DFT results

Calculations on GeSi2N4 (Pm) (-3% uniaxial strain along [010]) with PET-OMAD-S (machine-learned potential) yield an E_strained − E_unstrained of 13.73 meV atom⁻¹ and a σ_uniaxial (tensile > 0) of -13.48 GPa.
Calculations on PbHfO3 (R3m) with GGA-PBE yield a volume per atom of 14.6 Å³/atom. Experimentally, PbHfO3 (Pbam) has a volume of 14.10 Å³/atom (100 K, diffraction).